DFT results

According to PBE0@PBE, cubic AlLaO3 (space group Pm-3m) (+3% uniaxial strain along [110]) has a theoretical band-gap energy of 5.5 eV. Experimentally, unstrained AlLaO3 (R-3c) has a band gap of 5.6 eV (single crystal, optical measurement).
At the DFT-PBEsol level, SnSiO₃ (space group #8) shows an avg. 1NN shell distance (Sn site) of 2.397 angstrom.
According to PBE+U, Fe₂PbLiF₉ (space group #15) has a maximum spin magnetic moment on a single atom of 4.420 Bohr magnetons.
According to DFT-r2SCAN, 2H-CuInO2 (space group P63/mmc) has a cell volume per atom of 14 Å³/atom. Experiment gives CuInO2 (R-3m) a volume of 13.60 Å³/atom (diffraction).
At the PBE+D3(BJ) level, ordered WSe₁.₂₅Te₀.₇₅ (space group #156) (uniaxial strain ε = -0.75% along [1-100]) shows a cell volume per atom of 21 Å³/atom.
According to DFT-PBEsol, Nd2CoO4 (space group Fmmm) (remark: not the ground state) has a maximum spin magnetic moment on a single atom of 2.932 Bohr magnetons.
At the DFT-r2SCAN level, Al₂ScIn₃N₆ (space group #157) (uniaxial strain ε = -2.4% along [11-20]) shows a hole effective mass (harmonic mean over directions) of 0.572 mₑ, an elastic strain energy of 4.486 meV atom⁻¹ and a uniaxial stress (+ tensile, − compressive) of -4.352 GPa.
At the DFT-PBEsol level, SnO₂ (space group #15) (remark: doubtful) shows a hole effective mass (harmonic mean over directions) of 1.486 mₑ.
According to PET-OMat-S (machine-learned potential), CuAu-I-type GaAs₀.₅Sb₀.₅ (+3% isotropic strain within the (001) plane) has a softest optical mode frequency at q = 0 (negative if unstable) of 65.06 cm-1.
According to DFT-PBEsol, PbCs₂O₃ (space group #63) (+1% isotropic strain within the (001) plane) (remark: doubtful) has a hole effective mass (harmonic mean over directions) of 2.595 mₑ.
At the DFT (LDA) level, CoAl (space group P213) shows a DOS within ~0.2 eV of EF of 0.744 states/eV per atom.
According to DFT-r2SCAN, B2 AlNi has a DOS within ~0.2 eV of EF of 0.400 states/eV per atom, a Fermi velocity averaged over the Fermi surface of 7.550 10⁵ m/s, a Voigt–Reuss–Hill shear modulus of 83.82 GPa, a Hill-averaged Young's modulus of 217.0 GPa, a c11 of 230.2 GPa and a c12 of 148.8 GPa. As measured, AlNi (Pm-3m) has a shear modulus of 71.5 GPa (B2, 298 K), a Young's modulus of 206 GPa (B2), a C11 of 211.5 GPa (B2) and a C12 of 143 GPa (B2, single crystal, 298 K).